DFT results

DFT (PBE) predicts that the (100) surface of Rb2PtS2 [Immm] (5.5 Å film) has a work function φ of 3.27 eV.
DFT (PBE) predicts that a Zn dopant on an Al site (4-fold site) in Al4GeO8 [C2/m, No. 12] (12.5% Zn) has a lattice parameter a of 12.00 Å, a unit cell dimension b of 2.959 Å, a lattice constant c of 9.313 Å, an avg. dopant–NN distance (4 neighbors) of 1.927 Å and a per-atom volume change ΔV/V0 of 2.002 %.
r²SCAN+rVV10 gives a Co dopant on a Ni site in LaNiSi [I41md, No. 109] (under -1.5% of biaxial strain in the (001) plane (on the ordered crystal's own axes), 1 in 10) a near-Fermi-level density of states (DOS, window half-width ≈ 0.4 eV) of 0.732 states/eV per atom.
revPBE predicts that a sheet of WMoS4 [Pm] (1 layer) has an E_vac − E_VBM of 5.70 eV.
DFT (PBE) predicts that a P dopant on a Te site (next to 1 Li, 2 Sc and 1 Te) in LiScTe4 [P21/c, No. 14] (1 in 16) has a calculated energy gap between occupied and unoccupied states of 0.000 eV.
PBEsol+U predicts that MgCdZnO3 [P3m1, No. 156] has a calculated largest spacing between adjacent energy levels near the Fermi level of 0.286 eV and a calculated energy gap between occupied and unoccupied states of 0.286 eV.
HSE06@PBE predicts that a neutral C-on-Ge antisite in GeC7 [P-43m] (64-atom cell) has a calculated largest spacing between adjacent energy levels near the Fermi level of 3.621 eV and a calculated energy gap between occupied and unoccupied states of 3.621 eV.
PET-MAD-S 1.6 (machine-learned potential) gives ordered CdSe0.125S0.375Te0.5 [P3m1, No. 156] a Debye temperature (elastic) of 162.8 K.
PBE+D3(BJ) gives platinum disulphide [P-3m1, No. 164] an average volume per atom of 17.2 Å³/atom. When PtS2 (P-3m1) is measured, the volume is 18.26 Å³/atom (diffraction).
PW91 predicts that gold(110) surface (4.3 Å film) (remark: doubtful: it includes the strain energy of another functional's geometry) has a γ_surf of 0.92 J m-2. When Au (Fm-3m) is measured, the mean surface energy is 1.41 J/m² (near melting point).
DFT (PBE) predicts that neutral Li at an interstitial site in ordered Sc0.75Al0.25N [Pm-3m, No. 221] (32-atom cell) has a greatest distance moved by any host atom of 0.747 Å.
DFT (PBEsol) gives TiNiSi [F-43m] (remark: doubtful) an εs of 27.5.
DFT (r2SCAN) gives LiMg4B3N6 [Im-3m] an electron effective mass m* of 0.32 m_0.
PET-MAD-S 1.6 (machine-learned potential) predicts that CsRbAgSbI6 [P4mm, No. 99] (remark: doubtful: the cell and its end members may not have kept one structure) has a mixing energy relative to Cs2AgSbI6 and Rb2AgSbI6 in the P4/mmm structure of -1.477 meV/atom.
DFT (PBEsol) predicts that ordered Ga0.5Al0.5As(010) surface [Cm, No. 8] (8.0 Å film) has a calculated VBM–CBM gap of 1.51 eV.
DFT (PBEsol) predicts that AlInN2 [Cm] has a lattice parameter a of 5.756 Å, a unit cell dimension b of 9.932 Å, a lattice constant c of 5.340 Å, a volumetric mass density of 5.543 g/cm^3, a mean distance to the closest neighbouring atom of 1.955 Å and a lattice parameter β (conventional cell) of 90.00 degrees.
PET-OMat-S (machine-learned potential) gives BeSiP2(11-20) surface [R3m, No. 160] (7.2 Å film) a γ_surf of 0.93 J m-2.
HSE06@PBE predicts that a neutral Te vacancy in a sheet of WSeTe (36-atom cell) (remark: doubtful) has an E_vac − E_VBM of 5.48 eV.
DFT (LDA) gives a Zr dopant on a Nb site in NbRh [P4/mmm, No. 123] (1 in 16) (remark: doubtful: it includes the strain energy of another functional's geometry) a substitutional energy of -0.48 eV.
DFT (PBE) gives a neutral Al-on-Sc antisite (site 2 of 2) in Sc2YAlO6 [Cm] (30-atom cell, from the pure elements) (remark: doubtful: it includes the strain energy of another functional's geometry) a formation energy E_f of 1.74 eV.
DFT (PBEsol) gives ordered In0.75Al0.25P(11-20) surface [P3m1, No. 156] (8.1 Å film) a γ_surf of 0.63 J m-2.
DFT (LDA) gives a freestanding sheet of tungsten(IV) sulfide [P63/mmc, No. 194] (2 layers) an E_vac − E_VBM of 5.51 eV. Measurements on WS2 (R3m) find an ionisation energy of 5.74 eV (film, 1 layer).
DFT (PBEsol) predicts that Mg5Cd [P-62m, No. 189] has a near-Fermi-level density of states (DOS, window half-width ≈ 0.4 eV) of 0.342 states/eV per atom, a frequency of the highest optical mode at Γ in the computed cell of 255.4 cm⁻¹, an unscreened plasma energy averaged over polarisation directions of 6.515 eV, a ħω_p,ab of 6.140 eV, an intraband plasma frequency ωp (E ∥ c) of 7.206 eV and a direction-averaged ρλ of 11.08 10⁻¹⁶ Ω m².
HSE06@PBE gives the (10-10) surface of wurtzite GaP [P63mc] (13.4 Å film) an electron affinity (EA) of 3.60 eV. Experimentally, GaP (cubic, F-43m) has an electron affinity of 4 eV.
optB88-vdW predicts that rock-salt lead monoselenide(001) surface [Fm-3m, No. 225] (15.5 Å film) has an E_vac − E_VBM of 4.71 eV.
DFT (LDA) gives TiNiSi2(100) surface [Pmmn, No. 59] (5.8 Å film) (remark: doubtful: it includes the strain energy of another functional's geometry) a γ_surf of 1.63 J m-2.
DFT (PBE) gives the neutral Br self-interstitial in ordered K0.5Na0.5BrF4 [I422, No. 97] (24-atom cell, from the pure elements) a formation energy E_f of 1.39 eV.
HSE06@PBE gives the (11-20) surface of HfSiC2 [R3m] (8.3 Å film) a calculated direct band gap of 1.582 eV.
DFT (PBEsol) predicts that NaLiNb2O6 [R3m] has an average volume per atom of 12.3 Å³/atom.
DFT (PBEsol) predicts that the (11-20) surface of CoNiGe2Si2 [R3m] (7.8 Å film) has a γ_surf of 1.40 J m-2.
DFT (PBE) predicts that a F dopant on an O site (next to 2 Al and 2 Mg) in magnesium aluminium oxide [Imma, No. 74] (6.25% F) has a calculated largest spacing between adjacent energy levels near the Fermi level of 4.098 eV and a calculated energy gap between occupied and unoccupied states of 0.000 eV.
DFT (LDA) gives NiFe(10-10) surface [R-3m, No. 166] (4.3 Å film) a net magnetic moment μ of 1.74 μ_B/atom.